Simulation summary

## CoAg$_{5}$ (#65)
r2SCAN+rVV10 results
remark: not the ground state
total magnetic moment per atom: 0.32 μ_B/atom

## FeRu$_{4}$In$_{5}$ (#123), under an applied pressure of 7.5 GPa
DFT (r2SCAN) results
total magnetic moment per atom: 0.26 μ_B/atom

## Cd$_{2}$Mn$_{2}$SSe$_{3}$ (#1), uniaxially strained by +2.4% along [001]
AK13 results
total magnetic moment per atom: 0.00 μ_B/atom

## BaIrGeO$_{6}$ (#149), (0001) biaxial strain, ε$_{∥}$ = +2%, ε$_{⊥}$ = 0
vdW-DF-C09 results
total magnetic moment per atom: 0.17 μ_B/atom

## Fe$_{3}$CoNi$_{8}$ (#65), (001)-plane biaxial strain: +0.5%
mBEEF results
total magnetic moment per atom: 1.39 μ_B/atom

## V$_{3}$Cr$_{2}$C$_{2}$N$_{3}$ (#160)
DFT (r2SCAN) results
remark: doubtful
total magnetic moment per atom: 0.43 μ_B/atom

## KNiGaF$_{6}$ (#149)
BEEF-vdW results
total magnetic moment per atom: 0.22 μ_B/atom

## TaMnAl$_{2}$ (#123)
DFT (r2SCAN) results
remark: doubtful: it relaxed to a cell whose proportions differ from the given one's by over 8%
total magnetic moment per atom: 0.77 μ_B/atom

## Ti$_{2}$VS$_{4}$Te$_{2}$ (#156)
r2SCAN+D3(BJ) results
total magnetic moment per atom: 0.12 μ_B/atom

## MnCoFe6Pt2Ni6 (Cm)
HISS results
total magnetic moment per atom: 1.92 μ_B/atom

## YbMn$_{2}$Sn$_{2}$ (#139)
MS-B86bl results
remark: not the ground state; 4f moments left out
total magnetic moment per atom: 1.57 μ_B/atom

## HfTiBr6 (Fm-3m)
DFT (r2SCAN) results
remark: not the ground state
total magnetic moment per atom: 0.25 μ_B/atom

## MgVBr6 (R-3), +3% biaxial strain in the (0001) plane
HSEsol results
total magnetic moment per atom: 0.12 μ_B/atom

## VTi4S6Se4 (P3m1), on the lattice of VSn4S6Se4
hybrid DFT (HSE06) results
total magnetic moment per atom: 0.07 μ_B/atom

## UAsTe (#139)
MVS results
total magnetic moment per atom: 0.77 μ_B/atom
experimental value: saturation moment per atom = 0.43 μB (magnetization)

## cesium hexafluoroiridate(IV) (Cs$_{2}$IrF$_{6}$) (#225), (111)-plane biaxial strain: +3%
TM results
total magnetic moment per atom: 0.11 μ_B/atom